Calculated properties

tetragonal La2BiO2 (I4/mmm, tetragonal), ε_biax = +1.6% in the (001) plane; HSE06 (remark: without LO-TO splitting); highest optical phonon frequency at Γ 420 cm-1
ScAgCd2 (Fm-3m), -0.8% biaxial strain in the (111) plane; HSEsol; lowest ω_opt(Γ) (< 0 if imaginary) 109.0 cm-1
zincblende magnesium selenide, P = 0.5 GPa; r²SCAN; VRH Poisson's ratio 0.348; polycrystalline longitudinal sound velocity 4.801 km/s; isotropic aggregate V_S 2.320 km/s; Debye characteristic temperature from elastic data 262.3 K
rhombohedral In7PAs6 (R3m, rhombohedral); HSE06; average volume per atom 28 A^3/atom
chalcopyrite silver gallium ditelluride, ε_biax = +3% in the (110) plane; r²SCAN; ΔE vs. the undeformed cell 13.16 meV/atom; half-trace of the in-plane stress tensor (compression negative) 2.243 GPa
Ti3Mo2Pt (P4/mmm), at 6 GPa; PET-OMat-S (machine-learned potential) (remark: without LO-TO splitting); highest optical phonon frequency at Γ 289 cm-1
SiC (Imm2), +0.75% biaxial strain in the (010) plane; GFN1-xTB (tight binding); ΔE vs. the undeformed cell 1.671 meV/atom; half-trace of the in-plane stress tensor (compression negative) 3.049 GPa
In3AlSb3As (Cm), -1.5% uniaxial strain along [100]; r²SCAN (remark: without LO-TO splitting); highest optical phonon frequency at Γ 325 cm-1
cubic MgScAgNi (F-43m, cubic); HSE06; B_0 87 GPa
trigonal RbPtO6I (P312, trigonal); PBEsol; calculated lowest direct band-gap energy E_dir 2.091 eV
LiNbO3-type zinc metagermanate; r²SCAN; average volume per atom 9 A^3/atom
trigonal PtTa2S3Se3 (P3m1, trigonal); r2SCAN+rVV10; average volume per atom 21 A^3/atom
hexagonal Sc3Os3Ge2Si (P-62m, hexagonal); vdW-DF2; electronic DOS in a window of about ±0.2 eV centered on the Fermi energy 0.237 states/eV per atom
C54 RuAl2, P = 3 GPa; PBEsol; lowest ω_opt(Γ) (< 0 if imaginary) 137.2 cm-1
cubic Ir3Co (Pm-3m, cubic), in the Ir3Rh lattice; r²SCAN; electronic DOS in a window of about ±0.2 eV centered on the Fermi energy 1.011 states/eV per atom; spin polarization around the Fermi energy -7.09 %; maximum spin magnetic moment on a single atom 2.064 Bohr magnetons; polarization-averaged intraband plasma energy 6.667 eV; orientation-averaged ρλ product 5.963 10⁻¹⁶ Ω m²
tetragonal BaGaGeF (P4/nmm, tetragonal); r²SCAN; crystal density 5.597 g cm⁻³; mean nearest-neighbour distance 2.634 Å; lattice parameter a 4.256 Å; lattice parameter c 9.783 Å; average nearest-neighbor distance at the 4-coordinate Ga site 2.634 Å
chalcopyrite zinc tin diphosphide, ε_biax = +2.4% in the (100) plane; r²SCAN; ΔE vs. the undeformed cell 8.873 meV/atom; half-trace of the in-plane stress tensor (compression negative) 2.546 GPa
MoAgGa2 (P4/mmm); PET-OMAD-S (machine-learned potential); elastic modulus C44 85.12 GPa; VRH Poisson's ratio 0.318; polycrystalline longitudinal sound velocity 4.904 km/s; isotropic aggregate V_S 2.534 km/s; Debye characteristic temperature from elastic data 341.8 K
MgHgZn2Se4 (R3m); PBEsol (remark: doubtful); κ_L along the c axis at 300 K 0.471 W/m·K
Gd2Si2O7 (C2/m); r²SCAN (remark: without LO-TO splitting); highest optical phonon frequency at Γ 1065 cm-1
rhombohedral TiTaW2Mo4 (R-3m, rhombohedral); r²SCAN; electronic DOS in a window of about ±0.2 eV centered on the Fermi energy 0.574 states/eV per atom
rhombohedral SrBi2HfO6 (R3, rhombohedral), P = 3 GPa; HSE06 (remark: without LO-TO splitting); highest optical phonon frequency at Γ 649 cm-1
orthorhombic Cd3S2Se (Imm2, orthorhombic); vdW-DF3-opt1; average volume per atom 26 A^3/atom
cubic BaFeO3 (Pm-3m, cubic), ε_biax = +2.4% in the (111) plane; LDA; net magnetic moment μ 0.7 Bohr magnetons per atom; vs expt.: unstrained BaFeO3 (cubic perovskite, Pm-3m): saturation moment per atom = 0.7 μB (powder, in a saturating field, magnetisation)